Simulation summary

Q: What does HSE06 hybrid DFT give for hexagonal Nd3UO6Cl3 (space group P6_3/m, #176) (remark: 4f levels left out)?
A: The theoretical band gap is 3.0 eV.

Q: What does r2SCAN meta-GGA give for orthorhombic Tm4CuAg3Hg2 (space group Amm2, #38) (remark: 4f levels left out)?
A: The theoretical band gap is 0.0 eV.

Q: What does r2SCAN+rVV10 give for orthorhombic In3AsS2 (space group Pmn2_1, #31)?
A: The theoretical band gap is 1.1 eV.

Q: What does HSE06 hybrid DFT give for tetragonal BaCdPF (space group P4/nmm, #129)?
A: The theoretical band gap is 1.9 eV.

Task: estimate the HSE06 hybrid DFT result for AsSeS (space group P21/c).
Answer: theoretical band gap 1.4 eV

When LaZnAsO (P4/nmm) is measured, the band gap is 1.5 eV (tetragonal ZrCuSiAs-type, quoted from earlier work).
Q: What does HSE06 hybrid DFT give for ZrCuSiAs-type LaZnAsO (space group P4/nmm, #129)?
A: The theoretical band gap is 1.3 eV.

Q: What does r2SCAN meta-GGA give for orthorhombic MgZr2O5 (space group Cmcm, #63)?
A: The theoretical band gap is 4.9 eV.

Q: What does r2SCAN+rVV10 give for SiAs4Se8 (space group C2)?
A: The theoretical band gap is 1.6 eV.

Q: What does r2SCAN meta-GGA give for tetragonal ZrNbAg (space group P4/nmm, #129)?
A: The theoretical band gap is 0.0 eV.

Task: estimate the HSE06 hybrid DFT result for orthorhombic LiZnAsO4 (space group Imma, #74).
Answer: theoretical band gap 3.8 eV

Task: estimate the r2SCAN meta-GGA result for cubic Er3Pd8Sb4 (space group Fm-3m, #225) (remark: 4f levels left out).
Answer: theoretical band gap 0.0 eV

Task: estimate the r2SCAN meta-GGA result for cubic ZrIrBi (space group F-43m, #216).
Answer: theoretical band gap 0.6 eV